Computed values

ordered AuAl0.75Ga1.25 (space group P-43m) | PBEsol | mass per unit volume: 9.208 g/cm3 | mean NN distance: 2.602 Å | a-axis length: 6.033 Å | average distance d_avg from Ga to the 4 nearest atoms: 2.618 Å | average distance d_avg from Al to the 4 nearest atoms: 2.603 Å
Li2AuGe (space group F-43m) | PBEsol | mass per unit volume: 8.115 g/cm3 | mean NN distance: 2.661 Å | a-axis length: 6.145 Å | average distance from the Ge site to its 8 nearest neighbors: 2.661 Å; vs experiment: a = 6.17 Å (diffraction)
LiBeAs (space group P4/nmm) | PBEsol | mass per unit volume: 3.550 g/cm3 | mean NN distance: 2.424 Å | a-axis length: 3.717 Å | lattice parameter c: 6.152 Å | average distance from the As site to its 4 nearest neighbors: 2.319 Å; vs experiment: density = 3.41 g/cm³ (ZrSiS type, single crystal), a = 3.749, c = 6.219 Å (ZrSiS type, single crystal, X-ray diffraction)
BeZn2Cu3 (space group P-3m1) | PBEsol | mass per unit volume: 7.941 g/cm3 | mean NN distance: 2.423 Å | a-axis length: 4.012 Å | lattice parameter c: 4.956 Å | average distance d_avg from Be to the 8 nearest atoms: 2.445 Å | average distance d_avg from Zn to the 8 nearest atoms: 2.474 Å
ordered Li2Se0.25S0.75 (space group Pm-3m) | PBEsol | mass per unit volume: 2.038 g/cm3 | mean NN distance: 2.471 Å | a-axis length: 5.728 Å | average distance d_avg from S to the 8 nearest atoms: 2.467 Å | average distance d_avg from Se to the 8 nearest atoms: 2.523 Å
B2 LiAg, -1% (110) biaxial strain | PBEsol | mass per unit volume: 6.437 g/cm3 | mean NN distance: 2.662 Å | shortest Li nearest-neighbour distance: 2.662 Å | maximum distance from Li to its first-shell neighbors: 2.697 Å | lattice strain perpendicular to the (110) planes: 0.910 %; vs experiment: unstrained LiAg (CsCl type, Pm-3m): density = 5.99 g/cm³
zinc-blende AlAs (space group F-43m), -1.5% uniaxial strain along [110] | PBEsol | mass per unit volume: 3.722 g/cm3 | mean NN distance: 2.449 Å | shortest As nearest-neighbour distance: 2.449 Å | maximum distance from As to its first-shell neighbors: 2.458 Å | average transverse strain: 0.382 %; vs experiment: unstrained AlAs (cubic, F-43m): density = 3.76 g/cm³ (300 K)
Ba2SrAl3Ge3H3 (space group R3) | PBEsol | mass per unit volume: 4.585 g/cm3 | mean NN distance: 2.138 Å | a-axis length: 7.441 Å | lattice parameter c: 15.05 Å | average distance d_avg from Ba to the 3 nearest atoms: 2.580 Å | average distance d_avg from Sr to the 3 nearest atoms: 2.469 Å